Calculated properties

ZrTi3Si4 [Cm] was studied in PBEsol, where its V/N equals 15.3 Å3/atom. Within PBEsol, Rb2NaLiTe2 [P-4m2] is found to have a V/N of 34.0 Å3/atom. Within HISS, ZrTiV4Mo6 [C2/m] is found to have a V/N of 15.0 Å3/atom. Within r²SCAN, HfPdAgAl [F-43m] (external pressure of 10 GPa) is found to have a V/N of 15.9 Å3/atom. Zn2SSe [P-4m2] was studied in PBEsol, where its V/N equals 20.8 Å3/atom. SrZnPd4 [Cmmm] was studied in r2SCAN+SOC, where its V/N equals 18.2 Å3/atom. Ti6GaAs2 [P-62m] was studied in r2SCAN+SOC, where its V/N equals 16.1 Å3/atom. Hf2Se4BrCl3 [P1] was studied in r2SCAN+D3(BJ), where its V/N equals 25.7 Å3/atom. Within r²SCAN, GaIn4P2As3 [Imm2] (+1% biaxial strain parallel to (001)) is found to have a V/N of 26.4 Å3/atom. Within PBEsol, GaAlBSbP2 [C2] is found to have a V/N of 19.4 Å3/atom. Within SOGGA11, MgAgAs-type TiPtGe ([001] axis strained uniaxially by +1%) is found to have a V/N of 17.9 Å3/atom. Within HSE06, NaKZnS2 [P3m1] is found to have a V/N of 24.5 Å3/atom. CdHgZn2Te4 [P3m1] was studied in PBEsol, where its V/N equals 31.1 Å3/atom. Within HSE06, Sr2HfO4 [Pbam] (-3% biaxial strain parallel to (001)) is found to have a V/N of 14.2 Å3/atom. RuCu5 [Cmmm] was studied in MACE-MPA-0 (machine-learned potential), where its V/N equals 12.4 Å3/atom. MgLaYAl [F-43m] was studied in r²SCAN, where its V/N equals 27.0 Å3/atom. Within r2SCAN+SOC, Be2Zn2TeS3 [Pm] is found to have a V/N of 18.9 Å3/atom. MgHg4S5 [R3m] was studied in PBEsol, where its V/N equals 24.8 Å3/atom. MgGa2Se3Te [P1] was studied in PBEsol, where its V/N equals 26.6 Å3/atom. Within LDA, MgTi5Al2 [Cmmm] is found to have a V/N of 16.1 Å3/atom. As measured, unstrained AgTaO3 (R3c) has a volume of 12.10 Å³/atom (diffraction). AgTaO3 [C2/m] (+1.6% biaxial strain in the (010) plane) was studied in r²SCAN, where its V/N equals 14.5 Å3/atom. Within HSE06, BaSrNi4 [Immm] is found to have a V/N of 20.7 Å3/atom. Measurements on VPt (P4/mmm) find a volume of 14.08 Å³/atom (diffraction). VPt [P4/nmm] was studied in PBEsol, where its V/N equals 14.2 Å3/atom. La2GaSn2Ge [P-6m2] was studied in PET-OMat-S (machine-learned potential), where its V/N equals 27.3 Å3/atom. As measured, MnSnF6 (R-3) has a volume of 14.93 Å³/atom (diffraction). Within HSE06, MnSnF6 [Fm-3m] (remark: not the ground state) is found to have a V/N of 17.0 Å3/atom. Bi2Sb2S2TeSe3 [Cm] was studied in SevenNet-0+D3(BJ) (machine-learned potential), where its V/N equals 27.3 Å3/atom. When BaAu2Sn2 (P4/nmm) is measured, the volume is 25.76 Å³/atom (273 K, diffraction). BaAu2Sn2 [I4/mmm] was studied in optB88-vdW, where its V/N equals 27.1 Å3/atom. Hg2Zn4TeSSe4 [C2] was studied in PBEsol, where its V/N equals 24.6 Å3/atom. Within SevenNet-0 (machine-learned potential), CoIr3Sb4Te4 [R3] is found to have a V/N of 22.4 Å3/atom. Within MACE-MPA-0 (machine-learned potential), Al2NP [P3m1] is found to have a V/N of 15.2 Å3/atom. GeCSi6 [Pm] was studied in optPBE-vdW, where its V/N equals 18.1 Å3/atom. Within rSCAN, FeGaSn [F-43m] (remark: not the ground state; doubtful) is found to have a V/N of 17.2 Å3/atom.